| formula | symmetry | system | method | remark | result | expt. |
|---|---|---|---|---|---|---|
| Y2Pd2Cu3(110) slab | C2/m | t_film = 7.7 Å | DFT-LDA | doubtful: it includes the strain energy of another functional's geometry | surface energy 1.91 J m-2 | - |
| MgCdZn4S6 | R3 | substitutional gallium on the cadmium site, 1 in every 4 substituted | DFT-LDA | doubtful: the moment doesn't fit the electron count, so bands are partly filled on this k-mesh | total spin magnetic moment of the cell 0.706 Bohr magnetons; largest on-site spin moment 0.188 Bohr magnetons | - |
| CoC4N2H8O4 | C2/m | - | HSE06+D3 | - | mean atomic volume 8.6 Å³ per atom | volume = 8.70 Å³/atom (120 K, diffraction) |
| Pt5Ge(110) slab | C2/m | t_film = 4.5 Å | HSE06 hybrid DFT | - | calculated band gap 0.00 eV | - |
| Ba2TiSe4(100) slab | I4/mmm | t_film = 4.9 Å | optB88-vdW | - | electron affinity χ 3.68 eV | - |
| Mg2AuAg(110) slab | Fm-3m | t_film = 9.2 Å | r2SCAN meta-GGA | - | density of states N(E) averaged over approximately E_F ± 0.2 eV 0.323 states/eV per atom | - |
| Ti3RhZn2(110) slab | P4mm | t_film = 6.6 Å | r2SCAN meta-GGA | - | density of states N(E) averaged over approximately E_F ± 0.2 eV 1.095 states/eV per atom | - |
| Cs2UO2Cl4 | C2/m | neutral O vacancy, 36-atom cell | DFT (PBEsol) | - | total spin magnetic moment of the cell 2 Bohr magnetons; largest on-site spin moment 1.076 Bohr magnetons | - |